DFT results

Within PBEsol, LiHfIrGe in F-43m is found to have an εs of 26.6.

2H-molybdenum ditelluride in P6₃/mmc (-1% strain applied along the [0001] axis) was studied in PBEsol+DMFT, where its max. long-lived d moment (PM state) equals 0.043 μB and its max. instantaneous d moment equals 1.787 μB.

Within GAM, Ga₂SnTe in I-42d is found to have a formation enthalpy of -0.14 eV atom⁻¹.

Within HSE06, NaGeSb in P6₃mc ((0001)-plane biaxial strain: +2%, cell clamped out of plane) is found to have a theoretical direct gap Eg,dir of 0.547 eV, a strain energy of 6.390 meV/atom and a half-trace of the in-plane stress tensor (compression negative) of 1.738 GPa.

Within SCAN, In₂Al₃N₄Sb in Cm is found to have a DOS within ~0.2 eV of EF of 0.160 states/eV per atom.

Within MACE-MPA-0 (machine-learned potential), Be₂ZnCdTe₄ in Pm is found to have a GH of 23.76 GPa, a VRH Young's modulus of 61.76 GPa, a polycrystalline Poisson's ratio ν (Hill average) of 0.300, a polycrystalline longitudinal sound velocity of 3.958 km/s, a polycrystalline transverse sound velocity of 2.117 km/s and a θD from elastic constants of 232.8 K.

SrAg₂Se₂ in P-3m1 was studied in r2SCAN (remark: doubtful), where its average electronic part of the relative permittivity equals 7.018 and its directionally averaged long-wavelength refractive index equals 2.649.

Within optB86b-vdW, TiPd₂Cd in P4/mmm is found to have a DOS within ~0.2 eV of EF of 0.848 states/eV per atom and a mean magnitude of the group velocity on the Fermi surface of 3.097 10⁵ m/s.

Within rev-vdW-DF2, SnFe₃Ge₂ in P6/mmm (-1.5% strain along the [11-20] axis, no transverse cell relaxation) is found to have a DOS within ~0.2 eV of EF of 1.071 states/eV per atom, a spin polarisation in the vicinity of the Fermi level of -48.67 % and a largest local magnetic moment (spin contribution) of 1.411 μB.

Within LDA (VWN), Nb₂WAl in Fm-3m is found to have a DOS within ~0.2 eV of EF of 1.114 states/eV per atom and a mean magnitude of the group velocity on the Fermi surface of 2.744 10⁵ m/s.

Within N12, ScAuCu in Cmcm is found to have a V/N of 17.1 Å³ per atom.

Within DD-RSH-CAM, Y₂ScInN₄ in Pmmm (under 2.5 GPa) is found to have a theoretical direct gap Eg,dir of 1.714 eV.

Within PBEsol, TiSi₂C₃ in P3m1 (under 15 GPa) is found to have a theoretical E_gap of 0.98 eV.

hexagonal tungsten mononitride in P-6m2 (shear strain of +5.4% between the [1-100] and [11-20] directions) was studied in PET-OMat-S (machine-learned potential), where its strain energy equals 19.54 meV/atom and its σ_shear equals 10.66 GPa.

indium monoselenide (InSe) in I4/mcm was studied in HSE06, where its V/N equals 28.5 Å³ per atom.

Hg3CdSe4 in R3m (on the lattice of Hg3ZnSe4) was studied in HSE06, where its theoretical direct gap Eg,dir equals 0.231 eV.

Within PET-MAD-S 1.6 (machine-learned potential), Ruddlesden-Popper Ba₂ZrO₄ in I4/mmm (+2% strain along the [100] axis, no transverse cell relaxation) is found to have a strain energy of 4.333 meV/atom and a longitudinal stress in uniaxial tension (+) or compression (−) of 4.003 GPa.

Within MACE-MPA-0 (machine-learned potential), In₃AlP₃Sb in R3m is found to have a bulk modulus B0 of 61 GPa.

Within HSE06, YVO4 in P2/c is found to have an average Y-site bond length (6 nearest neighbors) of 2.370 angstrom.

In₃GaNSb₃ in Pm was studied in r2SCAN, where its formation enthalpy equals 0.04 eV atom⁻¹.

Sn₃Se₂ in I4/mmm was studied in HISS, where its DOS within ~0.2 eV of EF equals 0.288 states/eV per atom.

Within HISS, CuGaSeTe in I212121 is found to have a theoretical E_gap of 1.72 eV. In the lab, CuGaSeTe (I-42d) shows a band gap of 1.4 eV (film, optical transmittance and reflectance).

CdAg in I41/amd (on the lattice of AuAg) was studied in HSE12s, where its DOS within ~0.2 eV of EF equals 0.257 states/eV per atom and its mean magnitude of the group velocity on the Fermi surface equals 14.20 10⁵ m/s.

Within PBEsol, potassium tantalate (KTaO₃) in Cmmm is found to have a theoretical direct gap Eg,dir of 2.750 eV. Experimentally, KTaO3 (Pm-3m) has a smallest direct gap of 4.35 eV (single crystal, spectroscopic ellipsometry).